Computed values

## YbBi2O4I (P4/mmm)
the Hubbard-I limit (on PBEsol, with multiplets scaled to measurement) results
CT energy (filled bands → 4f): 3.5 eV
Ln valence from DFT+Hubbard-I: 3

## N2O3 (P212121)
r2SCAN+D4 results
volumetric mass density: 1.80 g/cc
decomposition energy ΔE_d (compound minus competing phases): 172 meV per atom
expt.: N2O3 (solid): density 1.782 g/cm³ (78 K)

## CeCo5As3 (Cmcm)
GGA-PBE results
largest local moment: 0.55 Bohr magnetons
saturation magnetisation μ_0M_s: 0.01 T
unsigned degree of spin polarisation at E_F: 40 %
energy of the lowest non-ferromagnetic order relative to the ferromagnetic state: 0.0 meV per magnetic atom

## K2ScInSe4 (P2/m)
r2SCAN+rVV10 results
first-step mass loss due to Se release: 14.3 %

## bismuth tantalate (Cmc21)
r2SCANh results
ΔH_f: -2.40 eV/atom

## AgGaP2Se6 (P-31c)
HSE results
calculated lowest direct bandgap: 1.51 eV
expt.: AgGaP2Se6 (α, orthorhombic, Pbca): band gap 2.6 eV

## CaMnO3 (Pnma)
r²SCAN results
largest altermagnetic band splitting: 0.14 eV
avg. altermagnetic splitting ΔE_avg: 0.019 eV
altermagnetic (AM) stabilisation energy ΔE = min(E_non-AM) − min(E_AM): 1.3 meV per magnetic atom

## LiRhBe8 (P-6m2)
GGA-PBE results
ΔH_f: -0.11 eV/atom

## Na2CuCoF6 (P-1)
r²SCAN results
largest local moment: 2.53 Bohr magnetons
saturation magnetisation μ_0M_s: 0.00 T
energy of the lowest non-ferromagnetic order relative to the ferromagnetic state: -36 meV per magnetic atom

## SrCo3O5 (Cmcm)
r²SCAN results
volumetric mass density: 6.25 g/cc
decomposition energy ΔE_d (compound minus competing phases): 148 meV per atom
cohesive energy E_c: 4.94 eV/atom

## CsFe3F10 (P4/mmm)
r2SCAN+U results
largest local moment: 4.08 Bohr magnetons
saturation magnetisation μ_0M_s: 0.00 T
energy of the lowest non-ferromagnetic order relative to the ferromagnetic state: -148 meV per magnetic atom

## TlLu2SCl5 (P-1)
GGA-PBE results
calculated lowest direct bandgap: 3.92 eV

## Ba4B2ON4 (Cmce)
r²SCAN results
net magnetic moment μ: 0.00 μB/atom

## OsPS (P21/c)
r²SCAN results
volumetric mass density: 9.23 g/cc
decomposition energy ΔE_d (compound minus competing phases): -17 meV per atom
cohesive energy E_c: 5.39 eV/atom
expt.: density 9.24 g/cm³ (arsenopyrite type, 298 K, X-ray density)

## NaLiMnO2 (P-4m2)
r²SCAN results
atomic volume: 13.1 Å^3/atom

## Ba2H2O (Pnma)
diffusion Monte Carlo on cohesion (with LDA's fixed nodes, against r2SCAN+rVV10) results
diffusion Monte Carlo correction to the cohesive energy: -0.22 eV/atom

## Sc2Ni6Be11 (R-3m), spin polarization neglected
r²SCAN results
modulus of rigidity (G): 85 GPa
E: 214 GPa

## VTcCl6 (P31c)
r2SCAN+rVV10 results
largest local moment: 2.02 Bohr magnetons
saturation magnetisation μ_0M_s: 0.00 T
energy of the lowest non-ferromagnetic order relative to the ferromagnetic state: -95 meV per magnetic atom

## LiCu3O3 (P4/mmm)
GGA-PBE results
net magnetic moment μ: 0.00 μB/atom

## Na4Ca4Al7F33 (I4/mmm)
r²SCAN results
atomic volume: 13.3 Å^3/atom

## strontium hexafluorozirconate (P42/m)
r²SCAN results
net magnetic moment μ: 0.00 μB/atom

## Li4TeI2 (P-42m)
GGA-PBE results
net magnetic moment μ: 0.00 μB/atom

## potassium bismuth sulfide (Fd-3m)
r²SCAN results
ΔH_f: -0.91 eV/atom

## Na3ICl2 (Cmcm)
GGA-PBE results
modulus of rigidity (G): 4.3 GPa
E: 12 GPa

## Sc4Hf3O12 (P-1)
r²SCAN results
net magnetic moment μ: 0.00 μB/atom

## Li6Ge2O7 (P-1)
r²SCAN results
calculated energy band gap: 4.06 eV

## KAg2VS4 (I-42m)
r²SCAN results
atomic volume: 23.4 Å^3/atom

## lithium gallate (I-42d)
HSE results
calculated energy band gap: 5.08 eV
expt.: LiGaO2 (Pna21): band gap 5.6 eV (powder, optical band gap)

## Li2SiS3 (Pna21)
r²SCAN results
ΔH_f: -1.21 eV/atom

## KRuF4 (Cmcm)
r²SCAN results
volumetric mass density: 3.77 g/cc
decomposition energy ΔE_d (compound minus competing phases): 85 meV per atom
cohesive energy E_c: 4.06 eV/atom

## KInTe2 (I4/mcm)
r2SCANh results
net magnetic moment μ: 0.00 μB/atom

## β-NaFeO2-type magnesium silicon nitride
GGA-PBE results
modulus of rigidity (G): 104.7 GPa
E: 261 GPa
expt.: shear modulus 113 GPa (powder), Young's modulus 281 GPa (powder)